First-principles data

1. sodium bismuth selenide Na3BiSe4 (space group I-42m): HSE06 calculated smallest direct gap 1.750 eV
2. lead zinc selenide Pb3ZnSe4 (space group P4/mmm): HISS calculated smallest direct gap 0.681 eV, hole mass (harmonic mean over directions) 0.125 m_e
3. Be3Hg2ZnS6 (space group P3m1): LC-ωPBE calculated smallest direct gap 6.363 eV
4. ordered W0.5Mo0.5S2 (space group P-6m2), -3% strain along the [11-20] axis, no transverse cell relaxation: revPBE0 calculated smallest direct gap 2.913 eV [lab value: unstrained W0.5Mo0.5S2 (alloy, P63/mmc): smallest direct gap 1.86 eV (300 K, A exciton transition energy, exciton binding not added)]
5. chalcopyrite CuGaTe2 (space group I-42d), -0.75% uniaxial strain along [001]: HSE06 calculated smallest direct gap 1.325 eV, energy relative to the unstrained cell 0.224 meV/atom, uniaxial stress, positive in tension -0.351 GPa [lab value: unstrained CuGaTe2 (chalcopyrite, I-42d): band gap 1.24 eV]
6. strontium aluminum oxide SrAl2O4 (space group Pnma), at the lattice parameters of CaAl2O4: DD-r2SCANH calculated smallest direct gap 7.958 eV [lab value: unstrained SrAl2O4 (P21): band gap 6.5 eV]
7. lithium aluminum iodide LiAlI4 (space group I-4), -0.5% (100) biaxial strain: HSE06 calculated smallest direct gap 4.957 eV, energy relative to the unstrained cell 0.058 meV/atom, mean in-plane stress, positive in tension -0.057 GPa
8. SrCaO2 (space group P4/mmm), at 4 GPa: DSH calculated smallest direct gap 6.458 eV